First-principles data

- RhCu5 (P2/m): MACE-MPA-0 (machine-learned potential) E_f 0.0 eV/atom
- CrVO4-type PVO4 (Cmcm), spins parallel: optPBE-vdW (remark: doubtful: the cell isn't fully relaxed) V/N 11 Å^3/atom [experimental value: PVO4 (Cmcm): volume 10.65 Å³/atom (diffraction)]